rutile stannic oxide (P4_2/mnm) was studied in r2SCAN meta-GGA, where its volume per atom equals 12.1 Å^3/atom. In experiments on it, the volume is 11.92 Å³/atom (diffraction).
Within MACE-MPA-0 (machine-learned potential), Li2ErIn (Fm-3m) is found to have a volume per atom of 19.7 Å^3/atom.